C8H10BrNO [P-1] was studied in r2SCAN+D3(BJ), where its electron effective mass m* equals 2.77 mₑ.

HfTiRh6 [P4/mmm, #123] ((001) plane strained biaxially by +1.2%) was studied in PET-MAD-S 1.6 (machine-learned potential), where its volume equals 14.7 A^3/atom.

Within HSE06+D3(BJ), C17H22B10 [P-1, #2] (remark: doubtful) is found to have an orientationally averaged effective hole mass (harmonic average) of 5.146 mₑ.

Mn2NiSn [P4/mmm] was studied in r2SCAN (remark: without LO-TO splitting), where its highest phonon wavenumber at q = 0 (without LO–TO splitting) equals 262 1/cm.

Ta2P [I4/mcm] was studied in PET-MAD-S 1.6 (machine-learned potential), where its GH equals 101.5 GPa, its E_Hill equals 259.4 GPa, its single-crystal elastic constant C11 equals 356.7 GPa, its single-crystal elastic constant C12 equals 126.2 GPa, its single-crystal elastic constant C13 equals 141.1 GPa and its single-crystal elastic constant C33 equals 247.2 GPa.

Within PBEsol, La2Y3ScS9 [P3m1] is found to have an orientationally averaged effective hole mass (harmonic average) of 0.520 mₑ.

Within DD-r2SCANH, C9H11NO3 [P1, #1] is found to have a theoretical direct gap Eg,dir of 6.376 eV.

ZrMo5 [Cmmm] was studied in PET-OMat-S (machine-learned potential), where its formation energy equals -0.02 eV/atom.

Within EV93, Y2ScInN4 [Pmmm, #47] (remark: doubtful) is found to have a one-third of the trace of the high-frequency dielectric tensor of 9.813 and a long-wavelength index of refraction (isotropic average) of 3.133.

CsLaSeTe [R3m] was studied in SevenNet-0 (machine-learned potential), where its bulk elastic modulus equals 26 GPa.

MgHf2Pt4Zn [R-3m, #166] was studied in PBEsol, where its DOS within ~0.2 eV of EF equals 0.489 states/eV per atom.

V2ZnO [Cmcm, #63] (at the lattice parameters of Ti2ZnO) was studied in PBEsol, where its DOS within ~0.2 eV of EF equals 0.693 states/eV per atom.

HfTi3Si2C6 [P3m1, #156] was studied in HSE06 (remark: doubtful: it includes the strain energy of another functional's geometry), where its formation energy equals -0.20 eV/atom.

Within r2SCAN+SOC, CoPt2Ni5 [I4/mmm, #139] ([001] axis strained uniaxially by -1.5%) is found to have a magnetization M of 0.75 μB/atom.

Fe6Si [R-3m, #166] (5 GPa) was studied in MACE-MPA-0 (machine-learned potential), where its volume equals 11.2 A^3/atom.

Rb2SrF2I2 [I4/mmm] was studied in PBEsol, where its formation energy equals -2.50 eV/atom.

Tl2LiCrH6 [P-3m1] was studied in MS2, where its formation energy equals 0.05 eV/atom.

MgZn3SSe3 [P3m1, #156] was studied in PBEsol, where its theoretical direct gap Eg,dir equals 1.533 eV.

Within optB88-vdW, Bi2Al2Te3S3 [Pm, #6] is found to have a theoretical bandgap energy of 0.60 eV.

Within HSE06, Fe2Co3Pd4 [C2/m, #12] (remark: doubtful: it includes the strain energy of another functional's geometry) is found to have a formation energy of -0.27 eV/atom.

Within PET-OMat-S (machine-learned potential), 2H-tantalum ditelluride [P6_3/mmc, #194] (remark: doubtful: it includes the strain energy of another functional's geometry) is found to have a formation energy of -0.34 eV/atom.

Ba2CuInO3S [P4/nmm, #129] was studied in LDA+U, where its theoretical bandgap energy equals 0.62 eV.

BaSc2Se4O12 [P-1, #2] was studied in MACE-MPA-0 (machine-learned potential), where its lowest q = 0 optical phonon frequency ν_opt (minus sign if imaginary) equals 40.49 1/cm.

La4Ni4Ge2AsP [Imm2, #44] ([010] axis strained uniaxially by +0.8%) was studied in PBEsol, where its DOS within ~0.4 eV of EF equals 0.713 states/eV per atom, its strain energy Es equals 0.253 meV per atom and its uniaxial stress (tension positive) equals 0.817 GPa.

Within HSE06, Cs2TlAlCl6 [Fm-3m, #225] ((111) plane strained biaxially by -1.5%) is found to have a volume of 31.6 A^3/atom.

TiSi2-type RuAl2 was studied in r2SCAN, where its theoretical bandgap energy equals 0.17 eV. When it is measured, the band gap is 0.3 eV (polycrystal, 95% dense, Arrhenius fit of resistivity above 500 K).

Within vdW-DF, In3PAs2 [P-3m1, #164] (remark: doubtful) is found to have a DOS within ~0.2 eV of EF of 0.587 states/eV per atom.

Cs2K2CdAsP [R-3m, #166] (ordered, space group R-3m, 100% unlike pairs) was studied in PET-OMAD-S (machine-learned potential), where its GH equals 5.56 GPa, its E_Hill equals 14.81 GPa, its ω_max(Γ) of the simulation cell equals 348.0 1/cm, its configurational energy (R3m ordering taken as zero) equals -0.162 meV per atom, its ν_VRH equals 0.331 and its aggregate compressional wave velocity VP equals 2.584 km/s.

Zr2Co6B [Fm-3m, #225] was studied in N12, where its magnetization M equals 0.28 μB/atom.

Sc4PdPt3 [R-3m, #166] was studied in MACE-MPA-0 (machine-learned potential), where its formation energy equals -1.16 eV/atom.

Sc3As2Se [P-3m1, #164] (at the lattice parameters of Sc3As2S) was studied in HSE12s, where its DOS within ~0.2 eV of EF equals 0.227 states/eV per atom.

Co2FeNiS6 [R3, #146] ([0001] axis strained uniaxially by +1.5%) was studied in LDA, where its theoretical bandgap energy equals 0.00 eV.